Calculated properties

When a two-dimensional (2D) nanosheet of orthorhombic Sb₂SSeI₂ (No. 26) (2L) is calculated with HSE06@PBE, the ionization potential is 6.5 eV. When a two-dimensional (2D) nanosheet of orthorhombic AlOF (No. 59) (1L) is calculated with PBE+D3(BJ), the ionization potential is 7.9 eV. When the (001) facet of moganite (SiO₂) (13.7 Å thick) is calculated with DFT (PBEsol), the ionization potential is 6.8 eV. When SiO2 (amorphous) is measured, the ionisation energy is 9.4 eV. We ran DFT-LDA on a two-dimensional (2D) nanosheet of rhombohedral GeBi₂Te₄ (No. 166) (2L) and found that its ionization potential is 4.9 eV. When a two-dimensional (2D) nanosheet of tetragonal LaOBiS₂ (2L) is calculated with PBE+D3, the ionization potential is 5.3 eV. When a sheet of orthorhombic GeS (Pnma) (2 layers) is calculated with HSE06@PBE, the ionization potential is 5.2 eV. Experimentally, GeS (orthorhombic (GeS-type, Pnma)) has an ionisation energy of 5.7 eV (photoemission). We ran r2SCAN+rVV10 on a two-dimensional (2D) nanosheet of hexagonal PbI₂ (No. 186) (4L) and found that its ionization potential is 6.4 eV. We ran DFT-LDA on a sheet of ZrPI (P3m1) (1 layer) (remark: doubtful) and found that its ionization potential is 6.5 eV. We ran DFT (PBE) on the (100) surface of In3Al2As2Sb3 (Imm2) (8.9 Å film) and found that its ionization potential is 4.7 eV. When a two-dimensional (2D) nanosheet of rhombohedral Ga₂TeSe (No. 160) (3L) is calculated with PBEsol+D3 (remark: doubtful), the ionization potential is 5.5 eV. When the (110) facet of cubic InN (10.6 Å thick) is calculated with HSE06 hybrid DFT, the ionization potential is 5.8 eV. When a sheet of SbInSe2Te is calculated with DFT-LDA (remark: doubtful), the ionization potential is 4.9 eV. When a sheet of SnGeSSe (Pm) (2 layers) is calculated with DFT (PBE) (remark: doubtful), the ionization potential is 4.8 eV. We ran DFT (PBEsol) on the (100) facet of monoclinic GeSiN₂O (No. 4) (4.8 Å thick) and found that its ionization potential is 6.9 eV. We ran r2SCAN meta-GGA on the (010) facet of orthorhombic Li₂PdO₂ (No. 71) (3.8 Å thick) and found that its ionization potential is 3.9 eV. When a neutral vacancy on the tellurium sublattice (V_Te) (site 5 of 5) in a sheet of Bi₃SbSeTe₅ (20-atom supercell) is calculated with HSE06@PBE (remark: doubtful), the ionization potential is 5.1 eV. When a two-dimensional (2D) nanosheet of Cr₂Si₂TeS₅ is calculated with HSE06 hybrid DFT (remark: not the ground state; doubtful), the ionization potential is 6.0 eV. We ran DFT-LDA on a two-dimensional (2D) nanosheet of monoclinic NbOI₂ (No. 5) (1L) (remark: doubtful) and found that its ionization potential is 5.2 eV. When a two-dimensional (2D) nanosheet of hexagonal BP (No. 194) (3L) is calculated with rVV10, the ionization potential is 5.2 eV. We ran PBEsol+D3(BJ) on the (101̄0) facet of trigonal AlIn₂Ga₃As₆ (No. 157) (6.1 Å thick) and found that its ionization potential is 5.2 eV. We ran HSE06 hybrid DFT on the (10-10) surface of hexagonal Li3P (P63/mmc) (7.3 Å film) and found that its ionization potential is 4.0 eV. When the (010) facet of orthorhombic GeSiO₄ (No. 65) (12.4 Å thick) is calculated with DFT (PBEsol), the ionization potential is 7.9 eV. We ran DFT (PBE) on the (001) facet of rutile GeO₂ (No. 136) (4.4 Å thick) and found that its ionization potential is 6.9 eV. When the (100) facet of tetragonal SnSi₂Ge₃ (No. 119) (H-passivated thin film, t = 6.1 Å) is calculated with HSE06 hybrid DFT, the ionization potential is 4.9 eV.